HSE06@PBE run on LuOCl (space group P4/nmm, no. 129), fixed LaOCl cell finished: calculated band gap = 5.69 eV
LAK run on bct Sn (space group I4/mmm, no. 139), +1.2% equibiaxial strain in (110) finished: calculated band gap = 0.00 eV; vs experimental value: unstrained Sn (α, Fd-3m): band gap = 0.0 eV (300 K)
DFT (PBE) run on Re2Ta2S7Se (space group P3m1, no. 156) finished: calculated band gap = 0.00 eV
GW (G0W0 from PBE) run on 3C-SiC finished: calculated band gap = 2.14 eV; vs experimental value: band gap = 2.2 eV (β (cubic, diamond-type))
DFT-LDA run on SnHfZn2O6 (space group R3, no. 146), +2.4% equibiaxial strain in (11-20) finished: calculated band gap = 2.51 eV
HSE06@PBE run on γ-GaSe (space group R3m), +1% biaxial strain in the (0001) plane finished: calculated band gap = 1.41 eV; vs experimental value: unstrained GaSe (R3m): band gap = 2.01 eV (295 K, photoluminescence peak)
DFT (PBE) run on HgCdCl4, sheet finished: calculated band gap = 2.82 eV
PBE0 run on 2H-WSe2 finished: calculated band gap = 2.02 eV; vs experimental value: band gap = 1.2 eV (n-type)
revPBE run on Ag finished: calculated band gap = 0.00 eV; vs experimental value: band gap = 0 eV (a metal, no gap)
DFT (PBE) run on TaNbCo3Ga (space group P-6m2), -2.4% uniaxial strain along [0001], other dimensions held finished: calculated band gap = 0.00 eV
DFT (PBEsol) run on PbCd5Se6 (space group P-3m1, no. 164), fixed Cd5HgSe6 cell finished: calculated band gap = 0.00 eV
WC run on rock-salt AgF (space group Fm-3m, no. 225), biaxially strained by +2.25% in the (001) plane, cell otherwise fixed finished: calculated band gap = 0.00 eV; vs experimental value: unstrained AgF (Fm-3m): band gap = 2.8 eV
TASK run on In2GaAlP2As2 (space group Pm) finished: calculated band gap = 1.50 eV
DFT (PBE) run on LiBS2 (space group R3m), at 6 GPa finished: calculated band gap = 0.81 eV
DFT (PBE) run on Mg4As2O9 (space group P-3c1), -1.2% biaxial strain in the (0001) plane finished: calculated band gap = 3.25 eV
DFT (PBEsol) run on Ga5In3N8 (space group Pm, no. 6), +1% equibiaxial strain in (001) finished: calculated band gap = 0.72 eV
revPBE run on HfMg4SiO8 (space group C2/m, no. 12) finished: calculated band gap = 3.42 eV
DFT (r2SCAN) run on Ag5CuSn2 (space group Immm), +2.4% biaxial strain in the (010) plane finished: calculated band gap = 0.00 eV
SCAN run on HfWO5 (space group C2), +2.4% biaxial strain in the (100) plane finished: calculated band gap = 2.58 eV
LDA (VWN) run on Janus SnSSe (space group P3m1, no. 156) finished: calculated band gap = 0.62 eV; vs experimental value: SnSSe (alloy, P-3m1): band gap = 1.59 eV (nanostructure, diffuse reflectance)
hybrid DFT (HSE06) run on ScInO3 (space group P63/mmc, no. 194), fixed InGaO3 cell finished: calculated band gap = 4.63 eV
HSE03 run on AlNaK2F6 (space group Fm-3m, no. 225), -2% equibiaxial strain in (111) finished: calculated band gap = 9.26 eV
DFT (PBEsol) run on zinc-blende BP (space group F-43m) finished: calculated band gap = 1.12 eV; vs experimental value: band gap = 2.0 eV (300 K)
PBE0@PBE run on Ge2SiN4 (space group R3m, no. 160), -1.5% equibiaxial strain in (0001) finished: calculated band gap = 3.79 eV
GLLB-SC run on smithsonite (ZnCO3) (space group R-3c, no. 167), +1% equibiaxial strain in (0001) finished: calculated band gap = 6.42 eV
LAK run on WSbO4 (space group I41/a, no. 88) finished: calculated band gap = 0.00 eV
DFT (PBE) run on Bi2Mn2Ba (space group I4/mmm, no. 139), fixed BaMn2Sb2 cell finished: calculated band gap = 0.00 eV
HSE06@PBE run on Al2GaN3 (space group P3m1, no. 156) finished: calculated band gap = 4.34 eV; vs experimental value: Al2GaN3 (alloy, P63mc): band gap = 4.87 eV (film, optical transmittance and reflectance)
vdW-DF-C09 run on NbTaSb2O10 (space group Pm, no. 6), +2.4% equibiaxial strain in (001) finished: calculated band gap = 0.20 eV
PBE0 run on AlInPAs (space group Pmm2, no. 25), +2.4% equibiaxial strain in (001) finished: calculated band gap = 2.18 eV
hybrid DFT (HSE06) run on SnS (space group Pnma, no. 62), -1.6% equibiaxial strain in (010) finished: calculated band gap = 1.12 eV; vs experimental value: unstrained SnS (alpha-SnS, orthorhombic Pnma): band gap = 1.05 eV
PBE0 run on SiGe (space group Amm2), -1.2% biaxial strain in the (100) plane finished: calculated band gap = 1.70 eV; vs experimental value: Si0.5Ge0.5 (alloy, amorphous): optical gap = 1.43 eV (film, hydrogenated a-Si,Ge:H, about 50 at.% Ge, magnetron sputtered, Tauc plot)